DFT results

r2SCAN+rVV10 gives the (0001) surface of IrSiSe3 in P-31m an E_vac − E_VBM of 5.38 eV. r2SCAN meta-GGA gives Ti2Nb3Co4CuSi5 in I-4m2 an average volume per atom of 14.6 A^3/atom. HSE06 hybrid DFT predicts that rhombohedral Li3SnSb3Te6Se in #146 has a theoretical minimum vertical gap between the valence and conduction bands of 0.82 eV. Boltzmann equation in PET-OMat, on a structure that the potential relaxed and DFT didn't gives monoclinic GaV2O4F in #12 (temperature: 300) (remark: without scattering by spins) an average κL at room temperature (MLIP, BTE) of 12.88 W m-1 K-1, a lattice thermal conductivity (LTC) along the highest-LTC direction, MLFF-based BTE, 300 K of 26.44 W m-1 K-1, a min. principal κL (300 K, BTE, MLIP) of 4.43 W m-1 K-1, a ratio of κL along the most conductive direction to that along the least conductive at room temperature (Boltzmann transport, ML interatomic potential) of 5.97, an average isotopically pure lattice thermal conductivity at room temperature (BTE, machine-learning potential) of 12.96 W m-1 K-1 and a κL along a at room temperature (MLIP, BTE) of 7.22 W m-1 K-1. r2SCAN meta-GGA predicts that orthorhombic Cs3YBiSb in #47 has an average volume per atom of 53.6 A^3/atom. r2SCAN meta-GGA predicts that orthorhombic Sc2RuB2 in #65 has a magnetization M of 0.00 μ_B/atom. r2SCAN's bands fitted to HSE06's (with spin-orbit coupling) predicts that Ag2MgSnTe4 in I-4 (temperature: 300, bands: hse06, carriers: holes, doping: 19) has a SOC-included HSE06 gap of the input bands of 0.87 eV. r2SCAN+rVV10 gives monoclinic Ca2Cu2OI5 in #12 a volumetric mass density of 4.74 g/cc, an energy relative to the most stable decomposition products of 132 meV/atom and a cohesive energy of 3.47 eV atom⁻¹. r2SCAN meta-GGA predicts that trigonal Mo2AlSi3 in #151 has a shear modulus G of 156 GPa and an E of 375 GPa. r2SCAN meta-GGA gives tetragonal LiScO2 in #141 a volumetric mass density of 3.44 g/cc, an energy relative to the most stable decomposition products of -67 meV/atom and a cohesive energy of 6.07 eV atom⁻¹. r2SCAN+U gives tetragonal CdV4O9 in #85 a largest site-resolved magnetic moment of 0.71 μB, a saturation magnetization of 0.00 T and an energy of the lowest non-ferromagnetic order relative to the ferromagnetic state of -2 meV per magnetic atom. Meep, on r2SCAN with the gap of HSE06 gives monoclinic Ba2CuReN4 in #11 an extinction ratio of the wire grid at 193 nm of 33.0 dB and a 193 nm transmittance as a wire-grid polarizer of 28 %. PBE0 predicts that LuZnF5 in C2/c has a theoretical minimum vertical gap between the valence and conduction bands of 8.53 eV, a volumetric mass density of 4.15 g/cc and an energy relative to the most stable decomposition products of 57 meV/atom. r2SCAN meta-GGA gives hexagonal ScNb3O6 in #182 (temperature: 300) a κL along c at room temperature (r2SCAN-BTE) of 11.65 W m-1 K-1 and a κ_lat/α_linear (r2SCAN, 300 K) of 4.46 MW/m. r2SCAN meta-GGA gives the (101) tetragonal Sc3C4 surface in #87 a surface energy of 1.96 J/m2. r2SCAN meta-GGA gives orthorhombic Zn2AuInTe4 in #31 a K0 of 49 GPa. DFT (PBEsol) gives orthorhombic MgAl2S4 in #74 a theoretical bandgap energy of 1.52 eV. Measurements on MgAl2S4 (Pnma) find a band gap of 4.14 eV (single crystal, 300 K, optical energy gap). r2SCAN meta-GGA gives rhombohedral LiCu3Re6Te3Se6S2 in #167 an average volume per atom of 23.4 A^3/atom. r2SCAN+rVV10 predicts that rhombohedral NaSc2ZrO2N2 in #166 has a width of the transparency window above the lowest plasmon of 0.91 eV, a spectral width of the hyperbolic region of 0.41 eV, a C* of 63, a CIELAB L* of 58, an a* of 51 and a CIE 1976 colour parameter b* of 38. GLLB-SC gives NaCaWReO8 in I-4 a theoretical difference between the direct and fundamental band gaps (GLLB-SC) of 0.03 eV. r2SCAN meta-GGA predicts that double perovskite Ba2ScNbO6 in #225 has a K0 of 160 GPa. HSE06 hybrid DFT gives tetragonal Cr2O4F in #85 a theoretical bandgap energy of 2.77 eV. HSE06 hybrid DFT predicts that bcc SF6 has a theoretical minimum vertical gap between the valence and conduction bands of 8.58 eV. r2SCAN meta-GGA predicts that tetragonal Ag2MgGeS4 in #82 has an average volume per atom of 22.4 A^3/atom.